compound & space group & case & method & remark & formation energy [eV/atom] & experimental value \\
\hline
F6GeKNa & F-43m, No. 216 & - & revPBE+D3(BJ) & doubtful: it includes the strain energy of another functional's geometry & -2.63 & - \\
iridium platinum palladium silicide (IrPtPd2Si4) & Pm, No. 6 & - & LDA & doubtful: it includes the strain energy of another functional's geometry & -0.69 & - \\
intermetallic Co2Ni2Cu3Pd & Pmm2, No. 25 & - & SevenNet-l3i5 (machine-learned potential) & - & 0.02 & - \\
gallium scandium aluminum oxide (Ga2ScAlO6) & R3, No. 146 & - & PBE & doubtful: it includes the strain energy of another functional's geometry & -2.49 & - \\
ordered Ta0.5Nb0.5Ru & P4/mmm, No. 123 & - & r²SCAN & - & -0.33 & - \\
HfSeTe & P3m1, No. 156 & isolated sheet, layer number N = 1 & PET-OMat-S (machine-learned potential) & doubtful: it includes the strain energy of another functional's geometry & -1.08 & - \\
CuPt-ordered GaP0.5As0.5 & - & - & PET-OMat-S+D3(BJ) (machine-learned potential) & - & -0.34 & - \\
AlInGa2Zn2O8 & Pm & - & PBE & doubtful: it includes the strain energy of another functional's geometry & -1.78 & - \\
ordered Ba0.5Ca0.5Hf0.25Ti0.75O3 & P-4, No. 81 & - & MACE-MPA-0 (machine-learned potential) & - & -3.28 & - \\
Rb2NaScF6 & Fm-3m & - & LDA & - & -3.55 & - \\
Cs3I4La3Si2 & Cc, No. 9 & - & PET-OMat-S (machine-learned potential) & - & -0.93 & - \\
Se3Te5 & I4/mmm, No. 139 & - & PBEsol & - & 0.05 & - \\
strontium platinum gold arsenide (Sr4PtAu3As4) & P63/mmc, No. 194 & - & PBE & - & -0.96 & - \\
CIn2O & R3m, No. 160 & - & PBEsol & doubtful: it includes the strain energy of another functional's geometry & -0.07 & - \\
CIn2S & P3m1, No. 156 & - & MACE-MPA-0 (machine-learned potential) & - & 0.29 & - \\
gallium nitride (GaN) & - & - & PBEsol & - & -0.59 & formation enthalpy = -130 kJ/mol (a quantity whose measured values have been debated) \\
Li9NP2 & R-3m, No. 166 & - & LDA & doubtful: it includes the strain energy of another functional's geometry & -0.56 & - \\
ordered YSc1.5Al1.5N4 & Pmm2, No. 25 & - & PBE & - & -1.37 & - \\
In2Se2Te2Zn & Fmm2, No. 42 & - & PET-OMat-S (machine-learned potential) & - & -0.49 & - \\
hexagonal Ni2P & - & - & PBE & - & -0.49 & formation enthalpy = -44 kcal/mol (298 K) \\
hafnium sulfide (Hf2S) & P63/mmc, No. 194 & - & PET-OMat-S (machine-learned potential) & - & -1.04 & - \\
palladium niobium sulfide (PdNb2S6) & C2/m, No. 12 & isolated sheet, layer number N = 1 & LDA & doubtful: it includes the strain energy of another functional's geometry & -0.96 & - \\
lithium calcium gallium arsenide (LiCa4GaAs4) & Cm, No. 8 & - & PET-OMat-S (machine-learned potential) & - & -0.99 & - \\
CrB-type SrSi & Cmcm & - & PET-OMAD-S (machine-learned potential) & - & -0.52 & formation enthalpy = -103.4 kJ/mol (powder, 298 K, Knudsen effusion mass spectrometry and weight loss) \\
Mg6CdZnO8 & P2/m & - & MACE-MPA-0 (machine-learned potential) & - & -2.42 & - \\
ordered InP0.8As0.2 & I-4m2, No. 119 & - & MACE-MPA-0 (machine-learned potential) & - & -0.23 & - \\
rutile O2Sn & P42/mnm, No. 136 & - & PBEsol & doubtful: it includes the strain energy of another functional's geometry & -1.82 & formation enthalpy = -138.8 kcal/mol (rutile) \\
lithium lanthanum germanide (Li2La2Ge3) & Cmcm, No. 63 & - & LAK & - & -0.73 & - \\
AsBi3Ni4P4 & P1, No. 1 & - & AM05 & doubtful: it includes the strain energy of another functional's geometry & -0.16 & - \\
Pb2Se2SnTe & Imm2, No. 44 & - & PBEsol & - & -0.43 & - \\
CSTl2V & P-6m2, No. 187 & - & r²SCAN & - & 0.13 & - \\
TiBr4 & C2/c & - & LDA & doubtful: it includes the strain energy of another functional's geometry & -1.52 & TiBr4 (Pa-3): formation enthalpy = -617.98 kJ/mol (298 K) \\